AgAlSe2 (P-4m2, No. 115) was studied in HSE06, where its theoretical largest spacing between adjacent energy levels near the Fermi level equals 1.799 eV and its theoretical E_LUMO − E_HOMO equals 1.799 eV. When AgAlSe2 (I-42d) is measured, the band gap is 2.55 eV.